Computed values

formula & symmetry & measured & functional & remark & result \\
\hline
B1 ScP & - & volume 18.74 Å³/atom (diffraction) & MACE-MPA-0 (machine-learned potential) & - & mean atomic volume 18.7 Å³/atom \\
HfNb₂N₃ & I4/mmm & - & PBEsol & doubtful & electronic density of states near the Fermi level (within about 0.2 eV) 0.407 states/eV per atom \\